Ge2HfNbSi2 (C2)
functional: WC
D(E) averaged from about 0.2 eV below to about 0.2 eV above E_F: 0.288 states/eV per atom

Se (Pbam)
functional: r2SCAN+D3(BJ)
D(E) averaged from about 0.2 eV below to about 0.2 eV above E_F: 0.458 states/eV per atom

AlAsInP (Pmm2)
functional: DFT (PBEsol)
speed of sound (shear waves, polycrystal): 2.856 km/s
θ_D from elastic constants: 328.6 K

BiFeO3 (C2/m)
functional: HSE06 hybrid DFT
remark: not the ground state
maximum atom-resolved spin moment: 3.963 μ_B
expt.: BiFeO3 (R3c): ordered moment 3.8 μB (for Fe, approximate)

PtSe, two-dimensional crystal, using the PtTe cell parameters
functional: rev-vdW-DF2
D(E) averaged from about 0.2 eV below to about 0.2 eV above E_F: 0.762 states/eV per atom

wurtzite SZn, -1.5% [1-100] uniaxial strain
functional: DFT-LDA
electron effective mass: 0.18 mₑ
expt.: unstrained SZn (P63mc): electron mass 0.28 m_e (experimental value quoted from Madelung's 1992 compilation)

NbBGe2 (P3m1)
functional: r2SCAN meta-GGA
volume: 17 Å3/atom

GaTe, sheet
functional: DFT (PBEsol)
average nearest-neighbor distance: 2.546 Å
thickness t measured between outermost atomic centres: 4.979 Å
lattice parameter a: 4.049 Å
mean distance between the tellurium site and the 3 closest atoms: 2.663 Å

Zr3N2O3 (Cmcm)
functional: DFT (PBE)
theoretical band-gap energy: 2.9 eV

wurtzite ZnO (P63mc), +1% uniaxial strain along [1-100]
functional: PW91
lowest ω_opt(Γ) (< 0 if imaginary): 103.0 cm-1

InGaAl2O6 (Cm), +1.5% biaxial strain in the (010) plane, other dimensions held
functional: DFT-LDA
electron effective mass: 0.30 mₑ

wurtzite GaN (P63mc)
functional: DFT (PBEsol)
theoretical smallest valence-to-conduction band gap at the same k-point: 1.702 eV
expt.: band gap 3.42 eV (wurtzite, 300 K)

ordered Ge0.5Si0.5O2 (C2/m), 6 GPa
functional: vdW-DF-cx
theoretical band-gap energy: 3.1 eV

C2HfTa (P4/mmm)
functional: r2SCAN meta-GGA
enthalpy of formation: -1.0 eV/atom

Au (Fm-3m)
functional: DFT (PBE)
volume: 18 Å3/atom
expt.: volume 16.88 Å³/atom (293 K, diffraction)

ordered Ga0.875Al0.125P (P-4m2)
functional: GFN1-xTB (tight binding)
remark: without LO-TO splitting
highest phonon wavenumber at q = 0 (without LO–TO splitting): 393 cm-1

Al2InN4Sc (Pm), biaxial ε_∥ = +1.5%, (100) plane
functional: DFT (PBEsol)
volume: 13 Å3/atom

ordered SnS0.125Te0.875 (Pmmm), biaxial ε_∥ = -2%, (100) plane
functional: DFT (PBEsol)
distance from Sn to its farthest first-shell neighbor: 3.218 Å
ε_zz (z normal to the (100) plane): 1.408 %

BrPZn2 (P-6m2)
functional: SevenNet-0 (machine-learned potential)
volume: 23 Å3/atom

K8Te3Se (Pm-3m)
functional: r2SCAN meta-GGA
remark: doubtful: it includes the strain energy of another functional's geometry
enthalpy of formation: -1.2 eV/atom

AlAsGaSb (R3m)
functional: r2SCAN meta-GGA
hole eff. mass (directional harmonic avg.): 0.149 mₑ

AlGa3In2N6 (P31m)
functional: r2SCAN meta-GGA
lattice parameter a: 5.699 Å
lattice parameter c: 5.330 Å
volumetric mass density: 6.090 g/cm3
average nearest-neighbor distance: 1.949 Å
minimum distance from Ga to its nearest neighbors: 1.940 Å
distance from Ga to its farthest first-shell neighbor: 2.002 Å

ordered Ga0.4Al0.6Sb (Imm2), biaxial ε_∥ = -2.25%, (100) plane
functional: r2SCAN meta-GGA
distance from Ga to its farthest first-shell neighbor: 2.651 Å
ε_zz (z normal to the (100) plane): 1.425 %

C3Hf4N (Pm-3m)
functional: DFT-LDA
D(E) averaged from about 0.2 eV below to about 0.2 eV above E_F: 0.178 states/eV per atom

SbTe4V (P-6m2)
functional: DFT-LDA
magnetization M: 0.1 μB/atom

open-framework Si (Si24)
functional: GFN1-xTB (tight binding)
volume: 24 Å3/atom
expt.: Si (Fd-3m): volume 20.02 Å³/atom (298 K, diffraction)

S3Ti, two-dimensional crystal
functional: DFT (PBEsol)
average two-dimensional elastic modulus E_2D: 92.17 N/m

MnCo6Ni5 (P3m1)
functional: DFT (PBE)
magnetization M: 1.1 μB/atom

Co5Fe3 (Pmm2)
functional: revTPSS
magnetization M: 2.1 μB/atom

NbO8Si2Zr (I-4m2)
functional: rSCAN
D(E) averaged from about 0.4 eV below to about 0.4 eV above E_F: 0.220 states/eV per atom

GePd3Si2Ti3 (P-62m)
functional: PET-OMat-S (machine-learned potential)
remark: without LO-TO splitting
highest phonon wavenumber at q = 0 (without LO–TO splitting): 369 cm-1

AlAuLu2Se5 (P3m1), 2 GPa
functional: rev-vdW-DF2
volume: 23 Å3/atom